Computed values

Pd₃CuAg₂ (space group P3̄m1, trigonal) by HSE06 hybrid DFT -> V/N 15.5 Å³ per atom
Pb₂GeSn (space group P3m1, trigonal), (0001) biaxial strain, ε = -1.6% by GGA-PBEsol -> V/N 34.0 Å³ per atom
Zr₂C (space group P3̄1m, trigonal) by HSE06 hybrid DFT -> V/N 16.8 Å³ per atom
CrSi2 (space group Fddd), +2% biaxial strain in the (001) plane by revM06 -> V/N 11.7 Å³ per atom [experiment: unstrained CrSi2 (P6422): volume 12.02 Å³/atom (diffraction)]
InBiO4 (space group P2/c) by HSE06 hybrid DFT -> V/N 12.9 Å³ per atom
Hf₂CAs (space group P6₃/mmc, hexagonal) by DFT-LDA -> V/N 15.1 Å³ per atom
Sb₂SeTe₂ (space group C2/m, monoclinic) by PET-OMAD-S+D3(BJ) (machine-learned potential) -> V/N 28.0 Å³ per atom [experiment: Sb2SeTe2 (R-3m): volume 30.32 Å³/atom (302 K, diffraction)]
Al₅P₂AsBi₂ (space group C2, monoclinic) by PBE0 -> V/N 24.9 Å³ per atom
Mg₂SiO₄ (space group P3̄m1, trigonal), uniaxial [112̄0] strain of +2.4% by r2SCAN meta-GGA -> V/N 10.5 Å³ per atom [experiment: unstrained Mg2SiO4 (Pnma): volume 10.34 Å³/atom (296 K, diffraction)]
Sc₃Pt₂Zn (space group P4/mmm, tetragonal) by r2SCAN meta-GGA -> V/N 17.9 Å³ per atom
CoPt₃Al₄ (space group R3, rhombohedral), pressure: 6 GPa by GGA-PBEsol -> V/N 13.4 Å³ per atom
AgCuAl (space group P-3m1) by HSE12 -> V/N 14.7 Å³ per atom
Nb₄CoIr₃ (space group I4/mmm, tetragonal) by HSE12s -> V/N 15.2 Å³ per atom
ZrPtAl (space group P6̄2m, hexagonal) by vdW-DF3-opt1 -> V/N 17.5 Å³ per atom
InGa₃AsSb₃ (space group Cm, monoclinic) by r2SCAN+SOC -> V/N 23.4 Å³ per atom
Ga₂TeSe (space group P6̄m2, hexagonal), uniaxial [112̄0] strain of -2.4% by rVV10 -> V/N 28.2 Å³ per atom